{"formula": "Na2CuCoF6", "sg": "P2_1/c", "xc": "r²SCAN", "cell volume per atom [Å3/atom]": 11}
{"formula": "Y3Mg3Ga2Si", "sg": "P-62m", "xc": "r²SCAN", "cell volume per atom [Å3/atom]": 22}
{"formula": "Ge3B4O8Te4", "sg": "P1", "xc": "PBE", "cell volume per atom [Å3/atom]": 29}
{"formula": "LiAl2SbO6", "sg": "R3", "xc": "r²SCAN", "cell volume per atom [Å3/atom]": 9}
{"formula": "VF3", "sg": "R-3c", "expt.": "volume = 12.95 Å³/atom (diffraction)", "xc": "PBE", "cell volume per atom [Å3/atom]": 14}
{"formula": "rhombohedral La2NiMnO6", "xc": "r²SCAN", "cell volume per atom [Å3/atom]": 12}
{"formula": "LuCuAl2", "sg": "Cmcm", "xc": "r²SCAN", "cell volume per atom [Å3/atom]": 17}
{"formula": "LuMnN2", "sg": "I-42d", "xc": "r²SCAN", "cell volume per atom [Å3/atom]": 12}